| crystal | space group | system | lab value | method | remark | result |
|---|---|---|---|---|---|---|
| Nb<sub>7</sub>C<sub>2</sub>N<sub>5</sub> | Immm | Immm ordering, 43% unlike pairs | - | r2SCAN | - | heat of formation -1.05 eV/atom |
| AuC6F5 | Cmcm | - | - | rev-vdW-DF2 | doubtful | harmonic mean of the directional hole effective masses 0.729 m0 |
| C<sub>8</sub>H<sub>8</sub>Br<sub>4</sub> | P2<sub>1</sub>/c | +0.75% biaxial strain parallel to (001) | unstrained C8H8Br4 (P21/c): volume 13.40 Å³/atom (173 K, diffraction) | r2SCAN+D3(BJ) | - | mean atomic volume 13.2 Å3/atom |
| SbTe<sub>3</sub> | Cmcm | - | - | vdW-DF-cx | - | mean atomic volume 30.6 Å3/atom |
| Nb<sub>5</sub>Ni<sub>2</sub> | I4/mmm | under an applied pressure of 4 GPa | - | HSE06 | - | density of states within about 0.2 eV of the Fermi energy 0.774 states/eV per atom |
| chalcopyrite-type ZnSiP<sub>2</sub> | - | +1.6% biaxial strain parallel to (001), zero out-of-plane strain | unstrained ZnSiP2 (I-42d): electron mass 0.11 m_e (300 K, Hall effect) | r2SCAN | - | conduction-band effective mass 0.36 m0 |
| C<sub>7</sub>H<sub>8</sub>N<sub>4</sub>S | P2<sub>1</sub> | under an applied pressure of 1 GPa | C7H8N4S (P21) at ambient pressure: volume 10.49 Å³/atom (296 K, diffraction) | HSE06+D3 | - | mean atomic volume 9.5 Å3/atom |
| C<sub>12</sub>H<sub>4</sub>P<sub>2</sub>Se<sub>2</sub> | P-1 | under an applied pressure of 6 GPa | - | optB88-vdW | - | theoretical minimum direct energy gap 0.229 eV |
| CuAl2-type FeSn<sub>2</sub> | - | -0.8% biaxial strain parallel to (001) | - | WC | - | theoretical energy band gap 0.00 eV |
| CaPb<sub>3</sub> | Pm-3m | - | - | GW (G0W0 from PBE) | doubtful | density of states within about 0.2 eV of the Fermi energy 0.514 states/eV per atom; average electron speed at the Fermi level 4.681 10⁵ m/s |
| BTe | Fmm2 | - | - | HSE06 | - | theoretical energy band gap 1.99 eV |
| Hf<sub>6</sub>MnAs<sub>2</sub> | P-62m | - | - | PBEsol | - | heat of formation -0.64 eV/atom |